{"compound": "Ag6 Ca1 F12", "space_group": "P1", "method": "r2SCAN meta-GGA", "remark": "without LO-TO splitting", "highest optical phonon frequency at Γ [cm^-1]": 472}
{"compound": "Ba1 La2 O5 Zn1", "space_group": "I4/mcm", "system": "holes", "method": "HSE06 with spin–orbit coupling", "maximum power factor divided by relaxation time at 300 K with a Seebeck coefficient magnitude of at least 100 μV/K [×10¹⁰ W/(m K² s)]": 8.2}
{"compound": "Cl7 Mo2 O2 Tl1", "space_group": "Pmmn", "method": "r2SCAN+U+rVV10 and HSE06", "largest ω_LO among the polar modes [cm^-1]": 1050}
{"compound": "Ca3 Se1 Te2", "space_group": "Immm", "system": "CB electrons", "method": "r2SCAN with spin–orbit coupling", "600 K Seebeck coefficient when doped to 1e+18 carriers per cubic centimeter [μV K⁻¹]": -581, "600 K Seebeck coefficient when doped to 1e+19 carriers per cubic centimeter [μV K⁻¹]": -384, "600 K Seebeck coefficient when doped to 1e+20 carriers per cubic centimeter [μV K⁻¹]": -195, "600 K Seebeck coefficient when doped to 1e+21 carriers per cubic centimeter [μV K⁻¹]": -59}
{"compound": "Th2S3-type dititanium trioxide", "space_group": "Pnma", "method": "r2SCAN+U", "frequency of the highest phonon mode [cm^-1]": 694, "highest zone-center longitudinal optical phonon frequency [cm^-1]": 694, "mean vibrational frequency [cm^-1]": 396, "Debye temperature from the first moment of the phonon density of states [K]": 760, "widest gap in the phonon density of states [cm^-1]": 0, "vibrational energy at 0 K [meV per atom]": 73.7, "lab value": "Ti2O3 (R-3c): Debye temperature = 674 K (calorimetric, specific heat)"}
{"compound": "Be1 Cd1 S2", "space_group": "P-4m2", "method": "r2SCAN meta-GGA", "root-mean-square displacement of Cd along one axis at 298 K [angstrom]": 0.108, "root-mean-square displacement of Be along one axis at 298 K [angstrom]": 0.103, "root-mean-square displacement of S along one axis at 298 K [angstrom]": 0.091}
{"compound": "O8 P2 W1", "space_group": "C2/m", "method": "r2SCAN+rVV10", "c_v at 298 K [J/(g K)]": 0.465}
{"compound": "cadmoselite (cadmium(II) selenide)", "method": "r2SCAN and r2SCAN+rVV10", "largest ω_LO among the polar modes [cm^-1]": 207, "lab value": "zone-centre LO phonon = 26.3 meV"}
{"compound": "Ba1 Ca1 Sr2 Te4", "space_group": "P2/m", "system": "at a temperature of 600 K", "method": "r2SCAN+rVV10", "lattice thermal conductivity along the a axis [W m-1 K-1]": 2.1, "lattice thermal conductivity along the b axis [W m-1 K-1]": 2.3, "lattice part of the thermal conductivity along c [W m-1 K-1]": 2.2}
{"compound": "Cs2MoSe4", "space_group": "Pnma", "method": "r2SCAN+rVV10", "mean force-constant self-term for Cs [N/m]": 28, "mean force-constant self-term for Mo [N/m]": 436, "mean force-constant self-term for Se [N/m]": 118}
{"compound": "Cs2CdCr4O14·2H2O", "space_group": "P-1", "method": "r2SCAN meta-GGA", "static dielectric constant κ": 6.1}
{"compound": "Na4FePtO6", "space_group": "C2", "method": "r2SCAN+U", "remark": "without LO-TO splitting", "highest optical phonon frequency at Γ [cm^-1]": 570}